DFT results

compound; symmetry; system; functional; remark; atomic volume [Å³/atom]; experimental value
Sr2OIBr; Ima2; +1.5% biaxial strain in the (100) plane; rev-vdW-DF2; -; 30; -
SiGe3O8; P-4; -; PET-OMAD-S+D3(BJ) (machine-learned potential); -; 15; -
HfNbSi2C4; P3m1; (0001) in-plane biaxial strain of -2.25%; r²SCAN; -; 12; -
MgZn2S3; P3m1; (0001) in-plane biaxial strain of +1%; r²SCAN; -; 21; -
Cd2SiO4; Fddd; -; r²SCAN; -; 13; -
LaScPd2; P4/mmm; -; BEEF-vdW; -; 22; -
β-CuAlO2; -; -; MACE-MPA-0 (machine-learned potential); -; 11; CuAlO2 (R-3m): volume = 10.04 Å³/atom (diffraction)
BaMgGe; Pnma; -; r²SCAN; -; 28; BaMgGe (P4/nmm): volume = 28.42 Å³/atom (diffraction)
CoN; F-43m; -; SCAN; -; 9; -
Zn2Mg2SeTe3; R3m; -; MS1; -; 29; -
Ge8SiC; Imm2; (001) in-plane biaxial strain of -1.2%; vdW-DF-C09; -; 20; -
Cs2AuAs; Cmcm; -; r²SCAN; -; 37; -
NiPtAg2O4; P2/m; uniaxial strain ∥ [010]: -1.5%; BEEF-vdW; -; 13; -
Sr2CaAl; P4mm; -; r²SCAN-L; -; 39; -
CaPbCl4; P4/mmm; -; SevenNet-0 (machine-learned potential); -; 28; -
Ag2SiS3; Cc; under an applied pressure of 4 GPa; GGA-PBEsol; -; 19; -
LaLuCo2Si2; Imma; -; PET-OMat-S (machine-learned potential); doubtful: it relaxed to a cell whose proportions differ from the given one's by over 8%; 18; -
Ga3BSb4; P-4m2; -; GGA-PBEsol; -; 26; -
TiV2Ga4; I4/mmm; -; GGA-PBEsol; -; 14; -
Au2In; Cmc21; -; r²SCAN; -; 20; -
Ta2CrFe; P4/mmm; -; r²SCAN; -; 14; -
PdNiSi; P42/mmc; -; r²SCAN; -; 14; -
Ti4GaIn; P-6m2; -; r²SCAN; -; 17; -
Ca2La4PdPt5; I4/mmm; -; PET-OMat-S (machine-learned potential); -; 24; -
Ti4Ta4Se3S; I4mm; -; HSE06+D3(BJ); -; 17; -
PdPtAs4; P21/c; -; LDA; -; 17; -
CsMgZn3Sb3; Pmm2; -; MACE-MPA-0 (machine-learned potential); -; 30; -
Cd3SnSeTe3; P4/mmm; -; OFR2; -; 27; -
PbSnS2; C2/m; -; GGA-PBEsol; -; 25; -
Cd2La2CuAgP4; Cm; -; r²SCAN; -; 22; -
In7P3As3Sb; R3m; -; GFN1-xTB (tight binding); -; 28; -
L21 MnFe2Si; -; -; r²SCAN; -; 11; volume = 10.92 Å³/atom (diffraction)